Simulation summary

CrO6RuSr2 (I4/m) / r2SCAN+U / volume per atom: 11.8 Å³/atom
Be2Hf3Ni4Si2 (Immm) / r2SCAN / volume per atom: 13.2 Å³/atom
Bi2Pd15Tl3 (P4/mmm) / r2SCAN / volume per atom: 16.8 Å³/atom
CrHfN2 (I41/amd) / r2SCAN / volume per atom: 10.6 Å³/atom
RuSiY (P4/nmm) / r2SCAN / volume per atom: 19.2 Å³/atom
OsTe2 (Pa-3) / r2SCAN / volume per atom: 22.3 Å³/atom [measured: volume = 21.81 Å³/atom (diffraction)]
Br8Na2Sn3 (P-4m2) / r2SCAN+rVV10 / volume per atom: 32.1 Å³/atom
Ag5Ge2Cl9 (P-1) / r2SCAN / volume per atom: 24.0 Å³/atom
PbSnTe2 (R3m) / r2SCAN / volume per atom: 33.9 Å³/atom
SiHBr3·H2O (P1) / r2SCAN+D4 / volume per atom: 21.2 Å³/atom
CdH2O2 (Pna21) / r2SCAN+D4 / volume per atom: 9.9 Å³/atom [measured: CdH2O2 (Cm): volume = 9.85 Å³/atom (diffraction)]
CrCsF4 (Cmcm) / r2SCAN+U / volume per atom: 19.0 Å³/atom [measured: CrCsF4 (P-62m): volume = 17.28 Å³/atom (293 K, diffraction)]
NaNb3Se6 (P-62m) / r2SCAN / volume per atom: 24.7 Å³/atom
La2O13Pa4 (C2/m) / r2SCAN / volume per atom: 13.1 Å³/atom
DyNiGe (Pnma) / PBE / volume per atom: 17.8 Å³/atom
MnN3U2 (Immm) / r2SCAN / volume per atom: 12.9 Å³/atom
FO2V2 (I4/mmm) / r2SCAN+rVV10 / volume per atom: 10.4 Å³/atom
NiRhTe4 (C2/m) / r2SCAN+rVV10 / volume per atom: 23.5 Å³/atom
Mn10Ir16P3 (I4/mmm) / r2SCAN / volume per atom: 13.8 Å³/atom
S (P3121) / r2SCAN+D4 / volume per atom: 25.4 Å³/atom [measured: S (Fddd): volume = 25.52 Å³/atom (diffraction)]
BFMg2N2 (Imm2) / r2SCAN / volume per atom: 13.2 Å³/atom
AlHS2 (Cmc21) / r2SCAN+rVV10 / volume per atom: 17.3 Å³/atom
Ag2CO3 (P21/m) / r2SCAN+D4 / volume per atom: 12.2 Å³/atom [measured: volume = 12.57 Å³/atom (diffraction)]
Na4SnO3 (P-1) / r2SCAN / volume per atom: 17.1 Å³/atom
BiInK2 (C2/c) / r2SCAN / volume per atom: 40.1 Å³/atom
ZnS2O7 (P-1) / r2SCAN / volume per atom: 13.2 Å³/atom
Co2KSSe (I4mm) / r2SCAN / volume per atom: 19.6 Å³/atom
tetragonal H2Zr / r2SCAN / volume per atom: 9.2 Å³/atom [measured: volume = 9.25 Å³/atom (diffraction)]
CuKS4Ti2 (R-3m) / r2SCAN / volume per atom: 18.0 Å³/atom
Ag2Cs2S4Sn (Fddd) / PBE / volume per atom: 32.8 Å³/atom
Cd2CsSe3 (P21) / r2SCAN+rVV10 / volume per atom: 32.3 Å³/atom
Cu2Te (P21/c) / r2SCAN / volume per atom: 19.8 Å³/atom